Computed values

- WCrPd4 in P4/mmm, no. 123: PET-OMat-S (machine-learned potential) (remark: not the ground state) cell volume per atom 14.8 Å³ per atom
- LuGeNO2 in Imma, no. 74: TM cell volume per atom 10.6 Å³ per atom
- ordered Ga0.5Al0.5P0.25As0.75 in P3m1, no. 156, uniaxial strain ε = +1% along [0001]: PBEsol+D3(BJ) cell volume per atom 21.9 Å³ per atom
- ilmenite-type ZnSiO3, under biaxial strain of +2% in the (10-10) plane: PET-MAD-S 1.6 (machine-learned potential) cell volume per atom 9.2 Å³ per atom; vs lab value: unstrained ZnSiO3 (C2/c): volume = 11.05 Å³/atom (diffraction)
- Nb7In in Cmmm, no. 65, under 3 GPa: DFT-PBEsol cell volume per atom 17.5 Å³ per atom
- Pb2CdSn2S5 in R-3m, no. 166, under biaxial strain of +0.5% in the (0001) plane: DFT-HSE06 cell volume per atom 24.5 Å³ per atom
- Pd5Cu in Cmmm, no. 65, under biaxial strain of +0.75% in the (001) plane: MEAM (force field) cell volume per atom 14.1 Å³ per atom
- Nb3Ga2 in P4/mbm, no. 127: DFT (LDA) cell volume per atom 16.0 Å³ per atom; vs lab value: volume = 16.77 Å³/atom (diffraction)
- Pb4SO3 in P-43m, no. 215: DFT (LDA) cell volume per atom 23.3 Å³ per atom
- ZrAu2 in Cmmm, no. 65: DFT-PBEsol cell volume per atom 18.0 Å³ per atom
- ScPd6Sb in P4/mmm, no. 123, under biaxial strain of +1.2% in the (100) plane: DFT-r2SCAN cell volume per atom 16.2 Å³ per atom
- MnGaGe in P4/nmm, no. 129, under biaxial strain of +2% in the (001) plane: SevenNet-l3i5 (machine-learned potential) cell volume per atom 15.7 Å³ per atom
- C8H4F2O2 in C2/c, no. 15: SevenNet-0+D3(BJ) (machine-learned potential) (remark: doubtful: it relaxed to a cell whose proportions differ from the given one's by over 8%) cell volume per atom 11.8 Å³ per atom
- FeIn4 in Im-3m, no. 229: optB88-vdW cell volume per atom 24.3 Å³ per atom
- CsRbNbCl4Br2 in I-4m2, -3% uniaxial strain along [001]: DFT-PBEsol cell volume per atom 29.6 Å³ per atom
- RuSb in Pnma, no. 62, under biaxial strain of +2.4% in the (010) plane: CHGNet 0.3.0 (machine-learned potential) (remark: doubtful: it relaxed to a cell whose proportions differ from the given one's by over 8%) cell volume per atom 18.9 Å³ per atom; vs lab value: unstrained RuSb (Pnma): volume = 18.15 Å³/atom (diffraction)
- Lu2SSe2 in Imm2, no. 44: DFT-HSE06 cell volume per atom 27.0 Å³ per atom
- Au4Ag2Cd3 in C2/m, -2.4% biaxial strain in the (010) plane: r²SCAN+D3(BJ) cell volume per atom 18.0 Å³ per atom
- Ti5WRu4 in P4/mmm, no. 123, under 4 GPa: DFT-r2SCAN cell volume per atom 14.5 Å³ per atom
- orthorhombic MnAl6, uniaxial strain ε = -0.75% along [001]: DFT-r2SCAN cell volume per atom 14.9 Å³ per atom
- PtIrCu2Al2 in Fmm2, no. 42: optB88-vdW cell volume per atom 15.1 Å³ per atom
- Zn3PrBi2 in P-3m1, no. 164: DFT-PBEsol cell volume per atom 22.4 Å³ per atom
- RhPdIn2 in P4/mmm, no. 123, P4/mmm-type order, 67% pairs of dissimilar atoms: rVV10 cell volume per atom 17.8 Å³ per atom
- ordered BaAl0.5Ga0.5SnH in P3m1, no. 156, uniaxial strain ε = +2.25% along [0001]: PET-OMAD-S (machine-learned potential) cell volume per atom 23.6 Å³ per atom